Simulation summary

Calculations on orthorhombic LaNiAg (Cmcm) with PBEsol yield a bulk modulus B of 76 GPa.

Calculations on trigonal La6TcCo (P-31m) with linear response in r2SCAN yield an electron-phonon coupling constant λ of 0.80.

With HSE06, we obtain for YbF2 (Fm-3m) (temperature: 300) a HSE06 κ_ph(300 K) along the crystallographic c axis from the Peierls–Boltzmann equation of 4.35 W/(m·K).

With r2SCAN, we obtain for orthorhombic Ac4P3S (Cmmm) a calculated bandgap of 0.0 eV.

Calculations on monoclinic Cr3Se4 with r2SCAN yield a D_calc of 5.59 g/cc, a ΔE vs. competing phases of -18 meV atom⁻¹, a cohesion energy of 3.77 eV per atom and a Fermi-level density of states of 0.27 per eV per atom. When it is measured, the density is 5.818 g/cm³ (monoclinic, NiAs-related, X-ray density, X-ray diffraction).

Calculations on the orthorhombic Zr12Tl3Sn(101) surface (Pmmm) with r2SCAN yield an electron work function of 3.9 eV.

With r2SCAN+U, we obtain for monoclinic NiMnV4O12 (C2) a Λ_50 (r2SCAN+U phonon BTE, 300 K) of 8.6 nm and a relative weight of four-phonon processes in the scattering of heat-conducting phonons at room temperature (r2SCAN+U Boltzmann transport) of 24.0 %.

With r2SCAN, we obtain for monoclinic Ca3Ag4Al7 (C2/m) a D_calc of 4.40 g/cc, a ΔE vs. competing phases of 35 meV atom⁻¹, a cohesion energy of 3.35 eV per atom and a Fermi-level density of states of 0.37 per eV per atom.

Calculations on trigonal Rb2IrN2 (P-3m1) with r2SCAN yield a heat of formation of -0.1 eV per atom.

With r2SCAN+rVV10, we obtain for orthorhombic KTaWO6 (Ima2) a bulk modulus B of 96 GPa.

With r2SCAN+rVV10, we obtain for trigonal Ce2ZrO6 (P-3m1) a calculated bandgap of 2.1 eV.

With Boltzmann equation in r2SCAN+U, we obtain for orthorhombic BaCu3O4 (Cmmm) a coherence fraction κ_C/κ_L at room temperature (r2SCAN+U, BTE) of 6.46 % and a r2SCAN+U average phonon linewidth-to-frequency ratio at room temperature of 2.6 %.

Calculations on orthorhombic YAuAl2 (Cmcm) with r2SCAN yield a magnetic moment per atom of 0.0 Bohr magnetons per atom.

With r2SCAN, we obtain for bcc chromium metal a shear modulus G of 122 GPa and a Young's modulus of elasticity of 266 GPa. When it is measured, the shear modulus is 115 GPa (handbook value) and the Young's modulus is 290 GPa (bcc, 293 K).

Calculations on Ta3O7F (Cmmm) with HSE06 yield a calculated direct gap E_g^dir of 4.42 eV and a calculated E_g (with SOC) of 3.76 eV.

With Boltzmann equation in the hybrid HSE06, we obtain for Y2FeSbO7 (Imma) (temperature: 300) a mean frequency-normalised phonon linewidth at room temperature from HSE06 Boltzmann transport of 6.78 % and an off-diagonal fraction κ_OD/κ_L at room temperature from phonon Boltzmann transport at the HSE06 level of 33.39 %.

Calculations on orthorhombic YAlC (Cmcm) with optB86b-vdW yield a D_calc of 4.00 g/cc, a ΔE vs. competing phases of 191 meV atom⁻¹ and a Fermi-level density of states of 0.23 per eV per atom.

Calculations on trigonal Y3GeS2 (P-3m1) with r2SCAN yield a minimum over directions of the phonon-limited resistivity ρ at room temperature (r2SCAN, with SOC correction if any) of 37.00 uOhm cm.

Calculations on orthorhombic Li2SiS3 (Cmc21) with phonons at Γ and the response to a field (r2SCAN+rVV10) yield an ε_s (AMSET input) of 6.6 and a polar phonon effective energy ħω_eff of 59 meV.

Calculations on cubic ordered Cd0.75Zn0.25S (P-43m) with HSEsol yield a total (electronic + ionic) dielectric constant of 9.

With derived from AMSET without the carriers' screening of phonons (r2SCAN's bands fitted to HSE06's, with spin-orbit coupling), and from the phonons' Boltzmann equation (r2SCAN+rVV10), we obtain for monoclinic Ca3Ga2P4 (C2/c) a p-type zT_max at 600 K with κ_lat extrapolated from 300 K of 0.161.

Calculations on the (111) surface of CaGeO3 perovskite (Pnma) with r2SCAN yield a specific surface energy of 1.2 J m-2.

With full matrix elements in PBEsol, on HSE06's bands, we obtain for chalcopyrite zinc silicon arsenide a μ_e from full e–ph matrix elements of 470 cm²/(V s).

Calculations on the AlB2-type zirconium diboride(10-11) surface with r2SCAN yield a specific surface energy of 2.9 J m-2.